La2CrO6 (#15)
functional: HSE
calculated band-gap energy: 3.2 eV
experimental value: band gap = 2.39 eV (powder, diffuse reflectance absorption edge)

Si2N2O (110) deposited on Ba2PCl (0001), lattice match 2
functional: r2SCAN+rVV10
work of separation: 0.712 J m-2
closest atomic contact across the interface: 2.14 Å
interface dipole Δ: 0.756 eV

AlInAs2 (100) [zincblende (110)] deposited on HfS3 (001)
functional: r2SCAN+rVV10
work of separation: 0.242 J m-2
closest atomic contact across the interface: 3.37 Å
interface dipole Δ: 0.142 eV

hexagonal Si3N4 (11-20) deposited on PbS (110), lattice match 3
functional: r2SCAN+rVV10
work of separation: 1.39 J m-2
closest atomic contact across the interface: 1.77 Å
interface dipole Δ: 2.20 eV

Sr2B2O5 (001) covered by IrO2 (100)
functional: r2SCAN+rVV10 with HSE06 band edges
remark: this method failed a lab check: a barrier's change between two metals on one substrate
Schottky barrier height for electrons: 2.77 eV
Schottky barrier height for holes: 3.40 eV

Pnma GeS(001) on Fm-3m ZrO2(110)
functional: r2SCAN+rVV10 with HSE06 band edges
valence band discontinuity ΔE_v (positive if higher in the film): 2.35 eV
conduction band discontinuity ΔE_c (positive if higher in the film): -0.957 eV

Bi2Sn2O7 (110) covered by Sc2S3 (001)
functional: r2SCAN+rVV10 with HSE06 band edges
valence band discontinuity ΔE_v (positive if higher in the film): 1.11 eV
conduction band discontinuity ΔE_c (positive if higher in the film): -0.469 eV

CuAl (11-2) deposited on cubic CdSe (110)
functional: r2SCAN+rVV10
closest atomic contact across the interface: 2.40 Å
interface dipole Δ: -0.338 eV

Fm-3m ScS(100) on Pnma Sb2S3(100)
functional: r2SCAN+rVV10
closest atomic contact across the interface: 2.51 Å
interface dipole Δ: -1.36 eV

SnS (100) deposited on BaH2 (001)
functional: r2SCAN+rVV10
work of separation: 0.663 J m-2
closest atomic contact across the interface: 1.98 Å
interface dipole Δ: 1.85 eV

Ca3WO6 (001) deposited on Si (110)
functional: r2SCAN+rVV10
work of separation: 1.66 J m-2
closest atomic contact across the interface: 1.68 Å
interface dipole Δ: -2.96 eV

GaAs0.6875Sb0.3125/AlAs0.9375Sb0.0625 on GaAs(001)
functional: HSE06 + SOC
conduction band discontinuity ΔE_c (positive if higher in the second layer): -0.0291 eV
valence band discontinuity ΔE_v (positive if higher in the first layer): 0.899 eV
calculated band gap E_g of the first layer: 0.909 eV
calculated band gap E_g of the second layer: 1.78 eV

Si0.8125Ge0.15625Sn0.03125/Si on Si(110)
functional: HSE06 + SOC
conduction band discontinuity ΔE_c (positive if higher in the second layer): -0.00319 eV
valence band discontinuity ΔE_v (positive if higher in the first layer): 0.312 eV
calculated band gap E_g of the first layer: 0.814 eV
calculated band gap E_g of the second layer: 1.12 eV

tetragonal zirconia-structured HfO2 (101) covered by NiAl (110)
functional: r2SCAN+rVV10 with HSE06 band edges
Schottky barrier height for electrons: 2.18 eV

P4/nmm Bi2OS2(001) on Fm-3m CaF2(111)
functional: r2SCAN+rVV10
work of separation: 0.294 J m-2
closest atomic contact across the interface: 2.93 Å
interface dipole Δ: 0.185 eV

Pd (100) deposited on MgTe2O5 (110), lattice match 2
functional: r2SCAN+rVV10
closest atomic contact across the interface: 2.09 Å
interface dipole Δ: -0.394 eV